First-principles data

With MACE-MPA-0 (machine-learned potential), we obtain for magnesium hafnate [No. 161] a ΔH$_{f}$ of -3.34 eV/atom.
With GGA-PBE, we obtain for calcite calcium carbonate (under biaxial strain of +1.6% in the (0001) plane, other dimensions fixed) (remark: doubtful) a conduction-band effective mass of 1.80 m_0.
Calculations on GaAl2P3 [P3m1] with GFN1-xTB (tight binding) yield a volume per atom of 21.8 A^3/atom.
Calculations on tungsten phosphide [No. 187] with WC yield a density of states N(E) averaged over approximately E$_{F}$ ± 0.2 eV of 0.379 states/eV per atom and an average electron speed at the Fermi level of 6.866 10⁵ m/s.
Calculations on a 2D form of tungsten ditelluride with GGA-PBE yield a nearest-neighbor distance averaged over all atoms of 2.741 Å, a vertical height h between the lowest and highest atoms of 3.631 Å, a lattice parameter a of 3.557 Å and a ⟨d$_{NN}$⟩ (Te site, 3-fold coordination) of 2.741 Å.
With MACE-MPA-0 (machine-learned potential), we obtain for Ta3Sn [Pm-3n] (-1.2% biaxial strain in the (001) plane) a total energy per atom referenced to zero strain of 5.590 meV per atom and an average in-plane stress (tensile positive) of -4.140 GPa.
Calculations on ordered Ge$_{0.75}$Si$_{0.25}$O$_{2}$ [No. 65] (+1.5% equibiaxial strain in (001)) with HSE06@PBE yield a computed minimum direct band gap of 4.106 eV.
With DFT-LDA, we obtain for ZrAl3-type Pd3Tl [I4/mmm] (+1% biaxial strain in the (110) plane) (remark: doubtful) a density of states N(E) averaged over approximately E$_{F}$ ± 0.2 eV of 0.336 states/eV per atom.
With GGA-PBEsol, we obtain for GaPtLi$_{2}$ [No. 216] (+3% equibiaxial strain in (110)) a volume per atom of 14.1 A^3/atom. When unstrained GaPtLi2 (F-43m) is measured, the volume is 13.97 Å³/atom (diffraction).
With PET-OMAD-S (machine-learned potential), we obtain for GeSSe [No. 7] a Hill shear modulus of 12.60 GPa, an isotropic Young's modulus in the Voigt–Reuss–Hill (VRH) scheme of 30.63 GPa, a highest phonon frequency at q = 0 for the cell used in the calculation of 378.7 cm-1, an energy relative to the I212121 ordering of 1.155 meV per atom, a Hill-averaged Poisson ratio of 0.216 and a v$_{L}$ (polycrystal) of 2.928 km s⁻¹.
Calculations on rutile hafnia with HSE06@PBE yield a computed minimum direct band gap of 5.850 eV. As measured, HfO2 (phase not stated) has a smallest direct gap of 5.9 eV.
With PET-OMat-S (machine-learned potential), we obtain for TiRu2NbO8 [Cmmm] a volume per atom of 11.2 A^3/atom.